Computed values

At the DD-r2SCANH with spin-orbit coupling level, K2SrP4O12 (I-4) shows a DD-r2SCANH minimum direct gap minus fundamental gap of 0.07 eV.
At the r²SCAN level, ZnTh2HfP2N8 (P1) shows a formation energy per atom of -1.18 eV/atom.
At the r2SCAN+rVV10 level, antiperovskite Mn3NiN (Pm-3m) shows an atomic volume of 11.5 Å^3/atom. In experiments on Mn3NiN (Pm-3m), the volume is 11.74 Å³/atom (diffraction).
At the GGA-PBE level, EuVO3 (Pm-3m) shows a shear modulus of 97 GPa and a Young modulus of 247 GPa.
At the r²SCAN level, TlFe(SO4)2 (P-3) shows a net magnetic moment μ of 0.00 μ_B/atom.
At the r2SCAN+rVV10 level, ordered Sr0.5Ca0.5I2 (Imma) shows a formation energy per atom of -1.88 eV/atom.
At the HSE level, Ba2BiNpO6 (C2/m) shows a calculated lowest direct bandgap of 3.04 eV.
At the r2SCANh level, lithium aluminum disulfide (Pmc21) shows a net magnetic moment μ of 0.00 μ_B/atom.
According to r²SCAN, Ca2Ge2Bi (Immm) (spin-restricted) has a calculated density of 5.53 g/cc, a cohesive energy (E_coh) of 3.42 eV/atom and a DOS(EF) of 0.43 per eV per atom.
At the r2SCAN+rVV10 level, CuMg2CrSe4 (Cmmm) shows a maximum local magnetic moment of 3.15 Bohr magnetons, a saturation magnetic polarisation Js of 0.00 T and an E(lowest non-FM order) − E(FM) of -20 meV per magnetic atom.
At the r²SCAN level, KNaFeO(PO4) (P21/m) shows a calculated density of 2.65 g/cc, an energy relative to competing phases of 19 meV per atom and a cohesive energy (E_coh) of 4.90 eV/atom.
At the r2SCAN+U level, SrNiCo2O6 (P-1) shows a net magnetic moment μ of 0.00 μ_B/atom.
According to r2SCAN+rVV10, BiCuP2Se6 (P-31c) (remark: the crystal is unstable) has a reaction energy for release of solid selenium of -0.25 eV per Se atom.
At the r²SCAN level, CsZr2N3 (I4/mmm) shows an atomic volume of 16.5 Å^3/atom.
According to r²SCAN, NiRhO3 (R3c) has a calculated density of 7.10 g/cc, an energy relative to competing phases of 24 meV per atom, a cohesive energy (E_coh) of 4.74 eV/atom and a DOS(EF) of 0.20 per eV per atom.
According to r2SCAN+rVV10, silver iodate (R3c) has a calculated density of 6.22 g/cc, an energy relative to competing phases of 49 meV per atom and a cohesive energy (E_coh) of 2.95 eV/atom. As measured, AgIO3 (orthorhombic, Pca21) has a density of 5.89 g/cm³.